Simulation summary

At the TPSS level, cubic perovskite LaNiO$_3$ (under 2 GPa pressure) shows a computed E$_g$ of 0.00 eV. Experiment gives LaNiO3 (R-3c) at ambient pressure a band gap of 0 eV (a metal, no gap).

According to rev-vdW-DF2, ScAlO$_3$ (R3m) (under uniaxial strain of +1% in the [11-20] direction) has a computed E$_g$ of 4.05 eV.

According to HSE06@PBE, γ-Si$_3$N$_4$ (Fd-3m) (under 1.5 GPa pressure) has a computed E$_g$ of 4.77 eV. Experimentally, Si3N4 (c (cubic), Fd-3m) at ambient pressure has a band gap of 4.8 eV.

According to PBE0@PBE, MgAl$_2$S$_2$Se$_2$ (C2) (in the MgGa$_2$S$_2$Se$_2$ lattice) has a computed E$_g$ of 4.57 eV.

According to r²SCAN, zinc-blende MnN (remark: doubtful: the gap is so narrow that the bands may be crossed or inverted) has a computed E$_g$ of 0.12 eV.

At the HSE06@PBE level, Ga2AlP3 (Imm2) shows a computed E$_g$ of 2.27 eV.

At the revTPSS level, Pb$_2$ZrSnO$_6$ (P4/mmm) shows a computed E$_g$ of 2.30 eV.

According to HSE06@PBE, Al2Te3 (Cc) has a computed E$_g$ of 1.87 eV. In experiments on Al2Te3 (phase not stated), the band gap is 2.4 eV.

At the GGA-PBE level, Mg$_3$CdZn$_2$Se$_6$ (P3m1) (in the Mg$_3$CdZn$_2$S$_6$ lattice) shows a computed E$_g$ of 1.70 eV.

At the GGA-PBE level, calcite-type InBO3 (R-3c) shows a computed E$_g$ of 2.63 eV. Experiment gives InBO3 (R-3c) a band gap of 5.3 eV (calcite type, powder).

According to GGA-PBE, ScLuAl$_2$O$_6$ (P4/mmm) has a computed E$_g$ of 1.81 eV.

At the PBE0 level, ScYGaN3 (Cm) (on the lattice of ScInGaN3) shows a computed E$_g$ of 4.17 eV.